[LDA] Bi2PCl2I (Pmn2_1, no. 31), 2D sheet, 2-layer-thick film: ionization potential = 5.33 eV
[HSE06@PBE] C (carbon) (Ia-3, no. 206), (001) slab, d_slab = 8.9 Å, hydrogen termination: ionization potential = 4.00 eV
[PBE] Sn (tin) (P6_3/mmc, no. 194), (0001) slab, d_slab = 3.8 Å, hydrogen termination: ionization potential = 4.97 eV
[HSE06@PBE] BaSnS2 (010) (P2_1/c, no. 14), 18.0 Å thick film: ionization potential = 4.07 eV
[LDA+SOC] 2H β-gallium selenide, 2D sheet, 1L: ionization potential = 5.99 eV [lab value: GaSe (phase not stated): ionisation energy 5.4 eV]
[HSE06@PBE] Ge2Sb4Se3Te5 (Cm), sheet, 1 layer (remark: doubtful): ionization potential = 5.95 eV
[LDA] BN (P-6m2), sheet, 2 layers (remark: doubtful): ionization potential = 6.22 eV
[PBE] YTaO4 (P21/c), (001) surface, 3.8 Å film: ionization potential = 6.12 eV
[LDA] beta-yttrium disilicate (110) (C2/m, no. 12), 5.4 Å thick film: ionization potential = 6.31 eV
[HSE06@PBE] GeSi3 (100) (P2/m, no. 10), d_slab = 19.2 Å, hydrogen termination: ionization potential = 4.95 eV
[HSE06@PBE] SnF2 (stannous fluoride) (Fm-3m, no. 225), (111) slab, 10.0 Å thick film: ionization potential = 6.47 eV
[r2SCAN+D3(BJ)] 3R-tungsten disulfide (R3m, no. 160), 2D sheet, 2-layer-thick film (remark: doubtful): ionization potential = 5.45 eV [lab value: WS2 (R3m): ionisation energy 5.74 eV (film, 1 layer)]